First-principles data

When TiHf<sub>2</sub>N (#71) is calculated with r²SCAN, the root-mean-square displacement of Hf along one axis at 298 K is 0.063 Å, the root-mean-square displacement of Ti along one axis at 298 K is 0.069 Å and the root-mean-square displacement of N along one axis at 298 K is 0.066 Å.

We ran r2SCAN with spin–orbit coupling on mobile electrons in Ga<sub>2</sub>SrS<sub>4</sub> (#66) and found that its thermopower at 900 K for a doping level of 1e+18 cm⁻³ is -588 μV/K, its thermopower at 900 K for a doping level of 1e+19 cm⁻³ is -392 μV/K, its thermopower at 900 K for a doping level of 1e+20 cm⁻³ is -215 μV/K and its thermopower at 900 K for a doping level of 1e+21 cm⁻³ is -85 μV/K.

When Sc3MgO (Pm-3m) is calculated with r²SCAN, the average self-force constant of Sc is 116 N/m, the average self-force constant of Mg is 91 N/m and the average self-force constant of O is 123 N/m.

When Pt<sub>3</sub>CoO<sub>8</sub> (#166) (at 300 K) is calculated with r2SCAN+rVV10, the phonon thermal conductivity is 94 W/(m K), the κ<sub>L</sub> (isotopically pure) is 96 W/(m K), the phonon thermal conductivity κ<sub>ph</sub> in grains of size 100 nm is 32 W/(m K), the lattice heat diffusivity is 37 mm²/s, the heat capacity at constant volume (C<sub>v</sub>) is 2.53 MJ/(m³ K) and the specific-heat-weighted anharmonic phonon linewidth in percent of frequency is 0.26.

When MnSbS<sub>2</sub>Br (#12) is calculated with r2SCAN+rVV10, the V/N is 22.8 Å3/atom. Experimentally, it has a volume of 23.38 Å³/atom (diffraction).

When AuBiO<sub>3</sub> (#62) (at 600 K) is calculated with r2SCAN+rVV10, the single-grain lattice thermal conductivity κ<sub>l</sub> (a axis, 100 nm grain) is 1.0 W/(m K), the grain-interior phonon thermal conductivity parallel to b at 100 nm grain size is 4.0 W/(m K) and the κ<sub>L</sub> along c in a single 100 nm grain is 2.9 W/(m K).

When Y2O2(O2) (C2/m) is calculated with r²SCAN, the ΔH<sub>f</sub> is -3.23 eV per atom.

We ran HSE06 with spin–orbit coupling on hole transport in SnMg<sub>2</sub>O<sub>4</sub> (#55) and found that its thermopower at 900 K for a doping level of 1e+18 cm⁻³ is 835 μV/K, its thermopower at 900 K for a doping level of 1e+19 cm⁻³ is 636 μV/K, its thermopower at 900 K for a doping level of 1e+20 cm⁻³ is 439 μV/K and its thermopower at 900 K for a doping level of 1e+21 cm⁻³ is 248 μV/K.

We ran r2SCAN+rVV10 on Be2(BO3)(OH)·H2O (P1) and found that its Be rms displacement from equilibrium along a, ⟨u_a²⟩^(1/2), at 298 K is 0.070 Å, its root-mean-square displacement of beryllium atoms along b at 298 K is 0.071 Å, its 298 K rms displacement ⟨u_c²⟩^(1/2) of beryllium atoms is 0.099 Å, its H rms displacement from equilibrium along a, ⟨u_a²⟩^(1/2), at 298 K is 0.156 Å, its root-mean-square displacement of hydrogen atoms along b at 298 K is 0.155 Å and its 298 K rms displacement ⟨u_c²⟩^(1/2) of hydrogen atoms is 0.146 Å.

When MgZn2-type Tc<sub>2</sub>Th is calculated with r²SCAN, the ρ (I ∥ a) at 300 K is 49 uOhm cm and the ρ (I ∥ c) at 300 K is 130 uOhm cm.

We ran HSE06 with spin–orbit coupling on electrons in SrAg2SiSe4 (I222) and found that its thermopower at 600 K for a doping level of 1e+18 cm⁻³ is -395 μV/K, its thermopower at 600 K for a doping level of 1e+19 cm⁻³ is -207 μV/K and its thermopower at 600 K for a doping level of 1e+20 cm⁻³ is -77 μV/K.

When C<sub>6</sub>H<sub>15</sub>BrN<sub>3</sub>NaO<sub>3</sub> (#159) is calculated with r2SCAN+rVV10 (remark: without LO-TO splitting), the maximum zone-center phonon frequency (no LO-TO splitting) is 3523 cm⁻¹.

When SnBa<sub>4</sub>Te<sub>5</sub> (#79) is calculated with r2SCAN+rVV10 and r2SCAN, the elastic stiffness C16 is -12.6 GPa.

When VBiCa<sub>2</sub>O<sub>6</sub> (#36) is calculated with r²SCAN, the Ca rms displacement from equilibrium along a, ⟨u_a²⟩^(1/2), at 298 K is 0.095 Å, the root-mean-square displacement of calcium atoms along b at 298 K is 0.114 Å, the 298 K rms displacement ⟨u_c²⟩^(1/2) of calcium atoms is 0.088 Å, the Bi rms displacement from equilibrium along a, ⟨u_a²⟩^(1/2), at 298 K is 0.093 Å, the root-mean-square displacement of bismuth atoms along b at 298 K is 0.079 Å and the 298 K rms displacement ⟨u_c²⟩^(1/2) of bismuth atoms is 0.075 Å.

We ran r²SCAN on Co<sub>2</sub>Na<sub>5</sub>S<sub>4</sub>Br (#107) and found that its constant-volume specific heat capacity at 298 K is 0.634 kJ/(kg K).

When AlB2-type HfB<sub>2</sub> (#191) is calculated with PBEsol with spin–orbit coupling, the Tc with μ* = 0.10 is 0.00 K and the Tc with μ* = 0.16 is 0.00 K.

We ran HSE06 with spin–orbit coupling on hole transport in MgSr<sub>2</sub>BaSi<sub>2</sub>O<sub>8</sub> (#164) and found that its thermopower at 900 K for a doping level of 1e+18 cm⁻³ is 855 μV/K, its thermopower at 900 K for a doping level of 1e+19 cm⁻³ is 657 μV/K, its thermopower at 900 K for a doping level of 1e+20 cm⁻³ is 459 μV/K and its thermopower at 900 K for a doping level of 1e+21 cm⁻³ is 261 μV/K.

When the S 2p3/2 core level of BaTeS<sub>3</sub> (#62) is calculated with HSE06, the binding energy E<sub>B</sub> (E<sub>VBM</sub> = 0) is 160.02 eV.

We ran r²SCAN on Ba<sub>2</sub>GdC<sub>2</sub>O<sub>6</sub>F<sub>3</sub> (#60) and found that its root-mean-square displacement of Ba along one axis at 0 K is 0.037 Å, its root-mean-square displacement of Gd along one axis at 0 K is 0.032 Å, its root-mean-square displacement of C along one axis at 0 K is 0.052 Å, its root-mean-square displacement of O along one axis at 0 K is 0.063 Å and its root-mean-square displacement of F along one axis at 0 K is 0.065 Å.

When hole transport in ScK<sub>3</sub>Si<sub>2</sub>O<sub>7</sub> (#194) is calculated with HSE06 with spin–orbit coupling, the thermopower at 300 K for a doping level of 1e+18 cm⁻³ is 617 μV/K, the thermopower at 300 K for a doping level of 1e+19 cm⁻³ is 419 μV/K, the thermopower at 300 K for a doping level of 1e+20 cm⁻³ is 222 μV/K and the thermopower at 300 K for a doping level of 1e+21 cm⁻³ is 54 μV/K.

When PrOI (#129) is calculated with r2SCAN+rVV10, the 298 K rms displacement ⟨u_c²⟩^(1/2) of praseodymium atoms is 0.100 Å, the 298 K rms displacement ⟨u_⊥c²⟩^(1/2) of praseodymium atoms is 0.074 Å, the 298 K rms displacement ⟨u_c²⟩^(1/2) of oxygen atoms is 0.109 Å, the 298 K rms displacement ⟨u_⊥c²⟩^(1/2) of oxygen atoms is 0.078 Å, the 298 K rms displacement ⟨u_c²⟩^(1/2) of iodine atoms is 0.112 Å and the 298 K rms displacement ⟨u_⊥c²⟩^(1/2) of iodine atoms is 0.113 Å.

When CaBaN<sub>4</sub> (#5) is calculated with r²SCAN, the average frequency weighted by the Ba partial VDOS is 103 cm⁻¹, the average frequency weighted by the Ca partial VDOS is 167 cm⁻¹ and the average frequency weighted by the N partial VDOS is 467 cm⁻¹.

When SnNb3S6 (P63/mcm) is calculated with r2SCAN with spin–orbit coupling (remark: The undoped crystal's own electrons and holes change the coefficient by 10 μV/K or more up to 10²¹ per cm³ at 300 K, up to 10²¹ at 600 K and up to 10²¹ at 900 K, and the second set's often at heavier doping and lower temperature too. Those values hang on the overlap, and on giving electrons and holes the same relaxation time. r2SCAN can close a real gap. HSE06 gives these bands no gap), the σ/τ (undoped, 300 K) is 100 ×10¹⁸ per Ω m s, the σ/τ (undoped, 600 K) is 99 ×10¹⁸ per Ω m s and the σ/τ (undoped, 900 K) is 96 ×10¹⁸ per Ω m s.

We ran r²SCAN on CdGaAsS (R3m) (at 300 K) and found that its frequency below which phonons contribute 50% of κ<sub>L</sub> is 45 cm⁻¹ and its frequency below which phonons contribute 90% of κ<sub>L</sub> is 101 cm⁻¹.

We ran r2SCAN and r2SCAN+rVV10 on Ba2YGaS5 (P-1) and found that its max. polar LO freq. is 392 cm⁻¹.

When YInWO6 (P42nm) is calculated with r²SCAN, the n<sub>o</sub> is 2.135 and the refractive index n<sub>c</sub> (E ∥ c) is 2.220.

We ran r2SCAN with spin–orbit coupling on mobile electrons in monoclinic Sr<sub>2</sub>SiO<sub>4</sub> and found that its thermopower at 600 K for a doping level of 1e+18 cm⁻³ is -479 μV/K, its thermopower at 600 K for a doping level of 1e+19 cm⁻³ is -284 μV/K and its thermopower at 600 K for a doping level of 1e+20 cm⁻³ is -114 μV/K.

We ran r2SCAN and r2SCAN+rVV10 on RhSeF (#156) and found that its n<sub>o</sub> is 3.423 and its refractive index n<sub>c</sub> (E ∥ c) is 2.158.

We ran r²SCAN on IrAuS<sub>2</sub> (#166) and found that its NN Au–S separation is 2.30 Å and its NN Ir–S separation is 2.37 Å.

We ran r2SCAN with spin–orbit coupling on electrons in LaGaO3 (Pm-3m) and found that its thermopower at 600 K for a doping level of 1e+18 cm⁻³ is -584 μV/K, its thermopower at 600 K for a doping level of 1e+19 cm⁻³ is -387 μV/K, its thermopower at 600 K for a doping level of 1e+20 cm⁻³ is -198 μV/K and its thermopower at 600 K for a doping level of 1e+21 cm⁻³ is -59 μV/K.

When Ca<sub>3</sub>RhC<sub>3</sub>N<sub>3</sub> (#176) is calculated with r2SCAN with spin–orbit coupling (remark: The undoped crystal's own electrons and holes change the coefficient by 10 μV/K or more up to 10¹⁸ per cm³ at 600 K and up to 10¹⁹ at 900 K, and the second set's often at heavier doping and lower temperature too. Those values, of which some even have their sign reversed, hang on the gap, and on giving electrons and holes the same relaxation time. r2SCAN usually makes a gap too narrow. HSE06 gives these bands a gap of 1.29 eV), the S (undoped, τ ∝ 1/DOS, 600 K) is -691 μV/K and the S (undoped, τ ∝ 1/DOS, 900 K) is -467 μV/K.

We ran r2SCAN with spin–orbit coupling on holes in OsPS (P21/c) (remark: The undoped crystal's own electrons and holes change the coefficient by 10 μV/K or more up to 10¹⁹ per cm³ at 900 K, and the second set's often at heavier doping and lower temperature too. Those values hang on the gap, and on giving electrons and holes the same relaxation time. r2SCAN usually makes a gap too narrow. HSE06 gives these bands a gap of 1.56 eV) and found that its thermopower at 600 K for a doping level of 1e+18 cm⁻³ is 764 μV/K, its thermopower at 600 K for a doping level of 1e+19 cm⁻³ is 566 μV/K, its thermopower at 600 K for a doping level of 1e+20 cm⁻³ is 370 μV/K and its thermopower at 600 K for a doping level of 1e+21 cm⁻³ is 180 μV/K.